Computed values

Calculations on B2 TiNi (Pm3̄m) with r²SCAN+D3 yield a ΔEf of -0.34 eV atom⁻¹. When it is measured, the formation enthalpy is -62.19 kJ/mol (solution calorimetry in liquid Al).